DFT results

| Crystal | Symmetry | System | measured | Method | Remark | Result |
|---|---|---|---|---|---|---|
| Mg3La | P63/mmc | - | Mg3La (Fm-3m): volume 26.29 Å³/atom (diffraction) | HSE06 | - | volume 27.7 Å³ per atom |
| chalcopyrite ZnSnN2 | I-42d | +0.5% biaxial strain in the (001) plane | - | PET-MAD-S 1.6 (machine-learned potential) | without LO-TO splitting | top optical phonon 651 cm⁻¹ |
| C1 O1 Zr2 | No. 166 | - | - | LDA | - | density of states within about 0.2 eV of the Fermi level 0.298 states/eV per atom; mean Fermi velocity 6.623 10⁵ m/s |
| L12 TiIr₃ | No. 221 | P = 20 GPa | - | CHGNet 0.3.0 (machine-learned potential) | without LO-TO splitting | top optical phonon 185 cm⁻¹ |
| Al1 B1 Ga1 In1 N4 | No. 82 | - | - | PBEsol | - | computed band gap 1.88 eV |
| B1 Ba1 O3 | No. 1 | P = 3 GPa | - | r²SCAN | - | lattice constant a 3.710 Å; lattice constant b 5.380 Å; lattice constant c 7.897 Å; density 4.511 g/cm³; mean distance to the nearest neighbour 1.622 Å; shortest distance from B to its first shell of neighbours 1.326 Å |
| Ag1 In1 Ti3 Zr3 | No. 146 | - | - | HSE06 | - | energy of formation -0.04 eV per atom |
| K1 Sb1 Sr1 | No. 129 | fixed KCaSb cell | - | AM05 | - | computed band gap 1.28 eV |
| Cs2 Hg3 S8 Zr2 | No. 2 | - | - | r²SCAN | - | volume 30.3 Å³ per atom |
| stannite Cu₂HgSiTe₄ | No. 121 | - | - | PBEsol | - | elastic constant C44 31.53 GPa; Poisson's ratio (Hill average) 0.322; longitudinal speed of sound in a polycrystal 3.626 km/s; transverse speed of sound in a polycrystal 1.857 km/s; elastic Debye temperature 205.5 K |
| InAl4Sb5 | Cm | on the lattice of GaAl4Sb5 | - | r²SCAN | - | lowest optical phonon at the zone centre (negative if imaginary) 43.55 cm⁻¹; mean electronic relative permittivity 10.62; long-wavelength refractive index (mean over directions) 3.259 |
| ZrTi5O6 | P-62m | - | - | rSCAN | - | density of states within about 0.4 eV of the Fermi level 0.204 states/eV per atom |
| Ir2 Pt1 Rh3 Ti2 | No. 69 | - | - | BLYP | - | density of states within about 0.4 eV of the Fermi level 0.709 states/eV per atom |
| CsRb5Au4I2 | C2 | - | - | PBEsol | - | energy of formation -0.58 eV per atom |
| MgZn3Te4 | P-43m | -3% biaxial strain in the (110) plane | - | r²SCAN | - | density 5.266 g/cm³; mean distance to the nearest neighbour 2.631 Å; shortest distance from Mg to its first shell of neighbours 2.722 Å; longest distance from Mg to its first shell of neighbours 2.742 Å; strain normal to the (110) plane 2.542 % |
| Ag2 Y1 Zr1 | No. 38 | - | - | HISS | - | density of states within about 0.2 eV of the Fermi level 0.913 states/eV per atom; mean Fermi velocity 2.290 10⁵ m/s |
| Cd5 O6 Sr1 | No. 12 | - | - | HSE06 | - | highest zone-centre vibration of the computed cell 474.4 cm⁻¹ |
| In2 N4 Sc1 Y1 | No. 12 | - | - | MACE-MPA-0 (machine-learned potential) | - | lowest optical phonon at the zone centre (negative if imaginary) 95.79 cm⁻¹ |
| As1 B2 N1 | No. 115 | P = 5 GPa | - | QSGW | - | computed band gap 0.97 eV |
| Co2 Ni3 Ti3 | No. 189 | - | - | r²SCAN | - | density of states within about 0.2 eV of the Fermi level 0.848 states/eV per atom |
| Cd1 Mg1 S4 Zn2 | No. 121 | uniaxial [110] strain of -1.5% | - | PBEsol | - | static permittivity 8.6 |
| C2 La1 N1 Y2 | No. 164 | biaxially strained by +1% in the (0001) plane | - | r²SCAN | - | lattice constant a 3.645 Å; lattice constant c 9.044 Å; density 5.661 g/cm³; mean distance to the nearest neighbour 2.563 Å; shortest distance from Y to its first shell of neighbours 2.512 Å; longest distance from Y to its first shell of neighbours 2.582 Å |
| c-boron nitride | - | - | - | PBEsol | - | highest zone-centre vibration of the computed cell 1151 cm⁻¹ |
| Fe5 Si1 | No. 65 | - | - | r²SCAN+rVV10 | - | net moment 2.10 μB per atom |
| Cs1 S3 Si1 | No. 2 | uniaxial [100] strain of -0.75% | - | r²SCAN | - | volume 28.3 Å³ per atom |
| GeSn9 | R3m | +1.5% biaxial strain in the (0001) plane | - | LDA | - | volume 32.6 Å³ per atom |
| Mg1 O8 Y4 Zn1 | No. 216 | - | - | MACE-MPA-0 (machine-learned potential) | - | shear modulus (Hill average) 60.57 GPa; Young's modulus (Hill average) 156.7 GPa; highest zone-centre vibration of the computed cell 540.0 cm⁻¹; energy of mixing from ZnY2O4 and MgY2O4 in the Fd-3m structure -1.421 meV/atom; Poisson's ratio (Hill average) 0.294; longitudinal speed of sound in a polycrystal 6.689 km/s |
| Co2 Ru1 Si2 | No. 139 | biaxially strained by +2% in the (001) plane | - | PBEsol | - | density of states within about 0.2 eV of the Fermi level 1.139 states/eV per atom; spin polarisation near the Fermi level -30.29 %; largest spin moment on one atom 0.541 μB; energy relative to the unstrained cell 3.741 meV/atom; mean in-plane stress, positive in tension 3.292 GPa |
| Au1 Ba1 | No. 166 | - | - | HSE06 | without LO-TO splitting | top optical phonon 104 cm⁻¹ |
| As3 B4 Ga2 Sb3 | No. 156 | biaxially strained by -1% in the (0001) plane | - | PET-OMat-S (machine-learned potential) | - | lowest optical phonon at the zone centre (negative if imaginary) 43.40 cm⁻¹ |
| Al1 Nb3 Ru4 | No. 65 | - | - | SOGGA | - | density of states within about 0.2 eV of the Fermi level 0.761 states/eV per atom |
| B4 Mg1 Y1 | No. 191 | 1/1 SL | - | LDA | - | volume 10.4 Å³ per atom |